As2GaAlN4 (P3m1, trigonal)
functional: DFT (PBE)
mean atomic volume: 15.1 Å3/atom

rutile hafnia
functional: MACE-MPA-0 (machine-learned potential)
mean atomic volume: 12.7 Å3/atom
experiment: HfO2 (P21/c): volume 11.53 Å³/atom (diffraction)

rutile TiO2 (P42/mnm)
functional: DFT (PBEsol)
mean atomic volume: 10.3 Å3/atom
experiment: volume 10.40 Å³/atom (diffraction)

B2NAs (P3m1, trigonal)
functional: rev-vdW-DF2
mean atomic volume: 9.9 Å3/atom

NiPd (P-3m1), -0.75% uniaxial strain along [1-100]
functional: DFT (PBE)
mean atomic volume: 13.4 Å3/atom

NiAl (nickel monoaluminide) (Pnma, orthorhombic)
functional: PET-OMat-S (machine-learned potential)
mean atomic volume: 12.2 Å3/atom
experiment: NiAl (Pm-3m): volume 11.96 Å³/atom (diffraction)

TaW3C2N2 (Pmm2, orthorhombic), (001) biaxial strain, ε = +1%
functional: DFT (PBEsol)
mean atomic volume: 10.5 Å3/atom

InGaScN3 (I4mm)
functional: DFT (PBE)
mean atomic volume: 12.1 Å3/atom

AuOH (Fddd, orthorhombic)
functional: DFT (PBE)
mean atomic volume: 11.6 Å3/atom

TaW2 (Fmmm, orthorhombic), under uniaxial strain of +1.5% in the [010] direction
functional: DFT (PBE)
mean atomic volume: 16.8 Å3/atom

NbW2Mo3 (C2/m, monoclinic)
functional: DFT-LDA
mean atomic volume: 15.5 Å3/atom

CaZrO3 (calcium zirconate) (P3m1, trigonal)
functional: DFT-LDA
mean atomic volume: 12.1 Å3/atom
experiment: CaZrO3 (Pm-3m): volume 12.99 Å³/atom (diffraction)